Calculated properties

MgPb2SSe2 (Imm2, orthorhombic), +1.5% uniaxial deformation along [100]
functional: r²SCAN
unit-cell parameter a: 4.153 Å
unit cell dimension b: 5.949 Å
unit-cell parameter c: 12.52 Å
crystal density: 6.749 g/cc
mean nearest-neighbor separation: 2.848 Å
shortest S nearest-neighbour distance: 2.670 Å

KBr2 (C2/m), +3% biaxial strain in the (100) plane
functional: GGA-PBEsol
unit-cell parameter a: 8.423 Å
unit cell dimension b: 5.053 Å
unit-cell parameter c: 12.34 Å
crystal density: 2.678 g/cc
mean nearest-neighbor separation: 2.908 Å
shortest K nearest-neighbour distance: 3.235 Å

α-SnS (Pnma), -2% uniaxial strain along [001]
functional: r²SCAN
unit-cell parameter a: 11.45 Å
unit cell dimension b: 3.985 Å
unit-cell parameter c: 4.459 Å
crystal density: 4.922 g/cc
mean nearest-neighbor separation: 2.627 Å
shortest S nearest-neighbour distance: 2.627 Å
experiment: SnS (Pnma): a = 11.19, b = 3.98, c = 4.33 Å (295 K, synchrotron powder XRD, on the paper's own axes); unstrained SnS (orthorhombic, Pnma): density = 5.2 g/cm³

CuIrScMg (F-43m, cubic)
functional: r²SCAN
unit-cell parameter a: 6.328 Å
crystal density: 8.519 g/cc
mean nearest-neighbor separation: 2.740 Å

ordered Mg0.5Zn0.5O (Cmmm, orthorhombic), under an applied pressure of 1.5 GPa
functional: r²SCAN
unit-cell parameter a: 7.727 Å
unit cell dimension b: 7.737 Å
unit-cell parameter c: 3.266 Å
crystal density: 4.140 g/cc
mean nearest-neighbor separation: 1.939 Å
shortest Zn nearest-neighbour distance: 1.949 Å

SiSe2 (Ibam), at 8 GPa
functional: HSE06+D3
unit-cell parameter a: 5.516 Å
unit cell dimension b: 8.303 Å
unit-cell parameter c: 5.629 Å
crystal density: 4.793 g/cc
mean nearest-neighbor separation: 2.246 Å
shortest Se nearest-neighbour distance: 2.246 Å
experiment: SiSe2 (Ibam): a = 6.003 Å (quoted from Pearson's Handbook, on the paper's own axes); SiSe2 (Ibam) at ambient pressure: density = 3.65 g/cm³

ZnFr4Sb2 (R-3m, rhombohedral)
functional: HSE
unit-cell parameter a: 6.650 Å
unit-cell parameter c: 30.78 Å
crystal density: 5.075 g/cc
mean nearest-neighbor separation: 3.344 Å

TaWMoP3 (Cm)
functional: r²SCAN
unit-cell parameter a: 8.585 Å
unit cell dimension b: 3.259 Å
unit-cell parameter c: 6.514 Å
crystal density: 10.30 g/cc
mean nearest-neighbor separation: 2.460 Å
conventional-cell β: 101.6 °

Ga2Na2SeTe3 (C2, monoclinic)
functional: GGA-PBEsol
unit-cell parameter a: 11.97 Å
unit cell dimension b: 7.109 Å
unit-cell parameter c: 6.973 Å
crystal density: 4.323 g/cc
mean nearest-neighbor separation: 2.605 Å
conventional-cell β: 123.1 °

Sn2CdO2Br2 (C2/m, monoclinic)
functional: r2SCAN+rVV10
unit-cell parameter a: 12.57 Å
unit cell dimension b: 3.726 Å
unit-cell parameter c: 8.278 Å
crystal density: 5.727 g/cc
mean nearest-neighbor separation: 2.346 Å
conventional-cell β: 125.9 °

CdBa2B2O6 (C2/m, monoclinic)
functional: HSE
unit-cell parameter a: 9.694 Å
unit cell dimension b: 5.353 Å
unit-cell parameter c: 6.626 Å
crystal density: 5.548 g/cc
mean nearest-neighbor separation: 1.709 Å
conventional-cell β: 118.5 °
experiment: a = 9.63 Å (on the paper's own axes)

Cu2SiS2Se (Imm2)
functional: HSE
unit-cell parameter a: 3.744 Å
unit cell dimension b: 11.13 Å
unit-cell parameter c: 5.452 Å
crystal density: 4.362 g/cc
mean nearest-neighbor separation: 2.209 Å
average distance d_avg from Se to the 4 nearest atoms: 2.440 Å

ordered Sr0.5Ca0.5S (P4/mmm, tetragonal), +1.5% biaxial strain parallel to (001)
functional: r²SCAN
unit-cell parameter a: 4.228 Å
unit-cell parameter c: 5.860 Å
crystal density: 3.041 g/cc
mean nearest-neighbor separation: 2.930 Å
shortest Sr nearest-neighbour distance: 2.930 Å
longest Sr bond length in the first coordination shell: 2.989 Å

Ti3S3Se2Te (R3, rhombohedral), under an applied pressure of 1.5 GPa
functional: r2SCAN+D3(BJ)
unit-cell parameter a: 6.021 Å
unit-cell parameter c: 17.75 Å
crystal density: 4.696 g/cc
mean nearest-neighbor separation: 2.465 Å
shortest Se nearest-neighbour distance: 2.556 Å
longest Se bond length in the first coordination shell: 2.556 Å

half-Heusler PtHfGe (F-43m, cubic)
functional: r²SCAN
unit-cell parameter a: 6.138 Å
crystal density: 12.82 g/cc
mean nearest-neighbor separation: 2.658 Å
shortest interatomic distance involving Pt: 2.658 Å

AgCuFr2O4 (Amm2, orthorhombic)
functional: HSE
unit-cell parameter a: 5.703 Å
unit cell dimension b: 5.497 Å
unit-cell parameter c: 12.50 Å
crystal density: 5.776 g/cc
mean nearest-neighbor separation: 2.142 Å
average distance d_avg from O to the 2 nearest atoms: 1.901 Å

ScZrP2 (R-3m)
functional: r²SCAN
unit-cell parameter a: 3.739 Å
unit-cell parameter c: 18.41 Å
crystal density: 4.427 g/cc
mean nearest-neighbor separation: 2.646 Å

Au2K3CsSb2 (Pm, monoclinic)
functional: r²SCAN
unit-cell parameter a: 6.375 Å
unit cell dimension b: 6.786 Å
unit-cell parameter c: 7.081 Å
crystal density: 5.077 g/cc
mean nearest-neighbor separation: 3.116 Å
conventional-cell β: 108.6 °

theta-manganese mononitride, -3% uniaxial deformation along [110]
functional: r²SCAN
unit-cell parameter a: 2.953 Å
unit-cell parameter c: 4.159 Å
crystal density: 6.317 g/cc
mean nearest-neighbor separation: 2.041 Å
shortest N nearest-neighbour distance: 2.041 Å
longest N bond length in the first coordination shell: 2.134 Å
experiment: unstrained MnN (I4/mmm): a = 2.994, c = 4.175 Å (synchrotron powder X-ray diffraction)

SiGe7 (P-4m2)
functional: HSE
unit-cell parameter a: 4.000 Å
unit-cell parameter c: 11.28 Å
crystal density: 4.939 g/cc
mean nearest-neighbor separation: 2.441 Å
shortest Ge nearest-neighbour distance: 2.420 Å
longest Ge bond length in the first coordination shell: 2.458 Å

Ca2Ta2O7 (calcium pyrotantalate) (C2/m, monoclinic)
functional: r²SCAN
unit-cell parameter a: 6.708 Å
unit cell dimension b: 9.699 Å
unit-cell parameter c: 5.514 Å
crystal density: 5.220 g/cc
mean nearest-neighbor separation: 1.941 Å
conventional-cell β: 100.7 °

Mg5Y (P2/m)
functional: GGA-PBEsol
unit-cell parameter a: 4.564 Å
unit cell dimension b: 4.757 Å
unit-cell parameter c: 7.013 Å
crystal density: 2.425 g/cc
mean nearest-neighbor separation: 3.135 Å
average distance d_avg from Y to the 12 nearest atoms: 3.266 Å

Ag2CaGeS4 (I222, orthorhombic), +0.75% uniaxial deformation along [100]
functional: HSE
unit-cell parameter a: 6.867 Å
unit cell dimension b: 7.142 Å
unit-cell parameter c: 7.281 Å
crystal density: 4.248 g/cc
mean nearest-neighbor separation: 2.374 Å
shortest Ca nearest-neighbour distance: 2.885 Å

B2NAs (P-4m2), -0.8% uniaxial strain along [001]
functional: HSE
unit-cell parameter a: 2.976 Å
unit-cell parameter c: 4.233 Å
crystal density: 4.895 g/cc
mean nearest-neighbor separation: 1.770 Å
shortest N nearest-neighbour distance: 1.704 Å
longest N bond length in the first coordination shell: 1.704 Å

Ru2Cu2Zn3Cd (Fmmm), +2% biaxial strain in the (001) plane
functional: r²SCAN
unit-cell parameter a: 6.914 Å
unit cell dimension b: 8.061 Å
unit-cell parameter c: 8.043 Å
crystal density: 9.450 g/cc
mean nearest-neighbor separation: 2.652 Å
shortest Zn nearest-neighbour distance: 2.652 Å

ordered PtS1.5Te0.5 (P3m1, trigonal), +1.5% biaxial strain parallel to (0001)
functional: r2SCAN+D3(BJ)
unit-cell parameter a: 3.724 Å
unit-cell parameter c: 9.949 Å
crystal density: 8.531 g/cc
mean nearest-neighbor separation: 2.471 Å
shortest Te nearest-neighbour distance: 2.602 Å
longest Te bond length in the first coordination shell: 2.602 Å

Bi2O2Se (bismuth oxyselenide) (I4/mmm, tetragonal), under an applied pressure of 10 GPa
functional: GGA-PBEsol
unit-cell parameter a: 3.781 Å
unit-cell parameter c: 11.63 Å
crystal density: 10.57 g/cc
mean nearest-neighbor separation: 2.447 Å
shortest O nearest-neighbour distance: 2.273 Å
longest O bond length in the first coordination shell: 2.273 Å
experiment: Bi2O2Se (body-centred tetragonal layered, I4/mmm) at ambient pressure: a = 3.89 Å (X-ray diffraction)

Al2ScYN4 (C2/m, monoclinic), +3% biaxial strain parallel to (001)
functional: r²SCAN
unit-cell parameter a: 10.50 Å
unit cell dimension b: 3.186 Å
unit-cell parameter c: 5.357 Å
crystal density: 4.614 g/cc
mean nearest-neighbor separation: 2.101 Å
shortest Al nearest-neighbour distance: 2.002 Å

BaLi2P2 (I4/mmm, tetragonal)
functional: HSE
unit-cell parameter a: 4.424 Å
unit-cell parameter c: 10.07 Å
crystal density: 3.593 g/cc
mean nearest-neighbor separation: 2.617 Å

ZnTlF3 (Pm-3m, cubic)
functional: r²SCAN
unit-cell parameter a: 4.124 Å
crystal density: 7.737 g/cc
mean nearest-neighbor separation: 2.233 Å
average distance d_avg from Tl to the 12 nearest atoms: 2.916 Å

InCl3 (indium trichloride) (C2/m, monoclinic)
functional: HSE06+D3
unit-cell parameter a: 6.462 Å
unit cell dimension b: 11.19 Å
unit-cell parameter c: 6.480 Å
crystal density: 3.316 g/cc
mean nearest-neighbor separation: 2.529 Å
conventional-cell β: 108.9 °
experiment: a = 6.415, b = 11.09, c = 6.292 Å (229.99 K, X-ray diffraction, on the paper's own axes), density = 3.46 g/cm³ (298 K)

SnIn (P4/mmm, tetragonal)
functional: r²SCAN
unit-cell parameter a: 3.200 Å
unit-cell parameter c: 5.258 Å
crystal density: 7.204 g/cc
mean nearest-neighbor separation: 3.200 Å
shortest Sn nearest-neighbour distance: 3.200 Å
longest Sn bond length in the first coordination shell: 3.468 Å